Computed values

Crystal; Space group; Theory; Remark; Result; observed
AlIn₃As₄ on AlGaAsSb (ε = +0.7%) with cation-first stacking; -; DFT-PBEsol; -; size of the barrier's strain 0.693 %; -
InAs–47% GaAs solid solution with 10^17.3 cm⁻³ Zn doping, grown at 500 °C (anion share 0.2); -; our DFT code (r²SCAN); an upper limit; log10 of the compensating charge per cm³ 12; -
Mg1 O2 Zn1; R3̄m, rhombohedral; DFT-HSE06; -; computed band gap 4.48 eV; Mg0.5Zn0.5O (alloy): band gap = 4.5 eV (film, metastable solid solution)
vacancy on a threefold site in 5 nm of HfO₂ with a 2.6 nm SiO₂ underlayer; -; VASP (HSE06 single points, Freysoldt); -; "binding energy 0.000 eV; memory window 5.18 V; log10 of the retention time in s 3.48; log10 of the erase time in s -1.10"; -
Ge1 I2 Y2; R3̄m, rhombohedral; optB86b-vdW; -; volume 32.0 Å³ per atom; -
La1 P4 Rh6; P6̄, hexagonal; DFT-r2SCAN; -; energy of formation -0.94 eV per atom; -
Cu4 Ge4 Pr3; Immm, orthorhombic; DFT-r2SCAN; -; energy of formation -0.64 eV per atom; -
Ge1 H1 K1 Si1; P3m1, trigonal; DFT-HSE06; -; computed band gap 2.21 eV; -
mercuric chloride; Pnma, orthorhombic; r²SCAN+rVV10; -; "density 5.70 g/cm³; energy above competing phases -100 meV/atom; cohesive energy 1.97 eV/atom"; density = 5.6 g/cm³ (orthorhombic, 298 K), cohesive energy = 529 kJ/mol (enthalpy of atomisation at 298 K)
Al2 Ba3 Si2; Immm, orthorhombic; DFT-r2SCAN; -; volume 31.7 Å³ per atom; volume = 29.86 Å³/atom (diffraction)
GaN: GaN with 1 C, 1 Ga and 1 O added, and 2 N removed, in charge state +1, structure 6585d8; -; our DFT code (PBEsol); -; energy from the start 0.12 eV; -
In1 Pd2 Th2; P4/mbm, tetragonal; DFT-r2SCAN; -; energy of formation -0.84 eV per atom; -
Pt₃Sn on Pt(111) at 160 °C and +1.8% strain; -; RPBE; -; "d-band centre -2.25 eV; lowest exchange energy with the second layer 0.42 eV"; -
YAlO3; Pnma; G0W0 with the Bethe-Salpeter equation (from r²SCAN); -; "computed optical gap by G0W0 and the Bethe-Salpeter equation 7.71 eV; energy of the lowest direct exciton by G0W0 and the Bethe-Salpeter equation 7.71 eV; computed binding energy of the exciton that the optical gap counts 0.66 eV"; -
Ir5 Ni3; P4̄m2, tetragonal; DFT-r2SCAN; -; volume 12.9 Å³ per atom; -
Li2OsO5; Cm; r²SCAN+rVV10; -; energy of formation -1.42 eV per atom; -